r2SCAN0 predicts that ZnCdSn2P2As2 in C2 (+3% uniaxial strain along [001]) has a calculated minimum vertical band gap of 1.571 eV. r2SCAN gives TaAg2Cu3 in P4mm (pressurized to 4 GPa) a volume change of -2.550 %. r2SCAN gives SrCu2Al3 in P6/mmm (on the lattice of SrAg2Al3) a ρ0 × λ (∥ c) of 15.50 10⁻¹⁶ Ω m². r2SCAN gives ordered Sc0.25Ga0.25Al0.5N in R3m a V/N of 11.7 Å^3/atom. PET-OMAD-S (machine-learned potential) predicts that ReAlSn in P4/nmm (remark: without LO-TO splitting) has an ω_max(Γ) of 394 cm⁻¹. r2SCAN+rVV10 gives Sr2Fe2OS2F2 in I4/mmm an average DOS within approximately ±0.2 eV of the Fermi level of 0.246 states/eV per atom, a spin polarization near the Fermi level of -99.37 % and a maximum atom-resolved spin moment of 3.427 μB. When Sr2Fe2OS2F2 (I4/mmm) is measured, the ordered moment is 3.3 μB (for Fe, 12 K, neutron powder diffraction). HSE06 gives MoTa3 in Immm (pressurized to 8 GPa) a V/N of 16.8 Å^3/atom. r2SCAN gives RuRh2Pt in I-4m2 a lowest zone-center optical phonon frequency (negative if imaginary) of 159.2 cm⁻¹. PBEsol gives Sr3In2O6 in I4/mmm a me* of 0.29 mₑ. PET-MAD-S 1.6 (machine-learned potential) predicts that Hf2ZnAl3 in R-3m has a V/N of 16.6 Å^3/atom. optB88-vdW gives KRbAuBr3F in Pm a V/N of 29.5 Å^3/atom. r2SCAN predicts that Ba2WO4 in I4/mmm has a V/N of 15.5 Å^3/atom.